DFT (LDA) predicts that the (010) face of Al₂GaIn₂As₅ (Imm2) (4.1 Å film) has an IP of 5.40 eV.
DFT (r2SCAN) gives the (010) surface of CsTlTeSe2 (C2/m) (10.7 Å film) an IP of 4.01 eV.
DFT (r2SCAN) gives the (100) face of MnBiO₃ (Pnma) (5.6 Å film) an IP of 5.23 eV.
optB88-vdW predicts that the (111) face of ceria (CeO₂) (Fm3̄m) (9.3 Å film) has an IP of 6.44 eV. Experiment gives CeO2 (Fm-3m) an ionisation energy of 7.7 eV (film, (111) face, photoelectron spectroscopy).
DFT (PBEsol) predicts that the (100) face of ZnMg₄Se₅ (I4̄m2) (4.1 Å film) has an IP of 6.16 eV.
hybrid DFT (HSE06) gives the (112̄0) face of alpha-Ti₂O₃ (10.1 Å film) (remark: doubtful: this k-mesh is coarse for a metal) an IP of 4.08 eV.
HISS predicts that the (110) surface of AgSnSb (F-43m) (7.1 Å film) has an IP of 4.51 eV.
HSE03 predicts that the (001) face of orthorhombic perovskite ZrCaO₃ (11.1 Å film) has an IP of 6.73 eV.